Simulation summary

[PBEsol] α-KHF₂, at a pressure of 16 GPa (remark: without LO-TO splitting): top optical phonon = 2072 cm⁻¹ [experiment: KHF2 (I4/mcm) at ambient pressure: highest zone-centre phonon 1450 cm⁻¹ (infrared absorption between 90 and 293 K)]
[r2SCAN] HfTaNb₂N₄ (space group P6̄m2) (remark: without LO-TO splitting): top optical phonon = 658 cm⁻¹
[PBEsol] HgZnP (space group F-43m) (remark: without LO-TO splitting): top optical phonon = 128 cm⁻¹
[PBEsol] antifluorite Na₂S (space group Fm3̄m) (remark: without LO-TO splitting): top optical phonon = 205 cm⁻¹
[PBEsol] perovskite Ti₃AlC (remark: without LO-TO splitting): top optical phonon = 709 cm⁻¹
[PET-OMAD-S (machine-learned potential)] KSnP (space group P6₃/mmc) (remark: without LO-TO splitting): top optical phonon = 242 cm⁻¹
[PET-OMAD-S (machine-learned potential)] ZrHf₂C₃ (space group Immm) (remark: without LO-TO splitting): top optical phonon = 614 cm⁻¹
[PET-OMat-S (machine-learned potential)] WPdSi (space group F4̄3m) (remark: without LO-TO splitting): top optical phonon = 215 cm⁻¹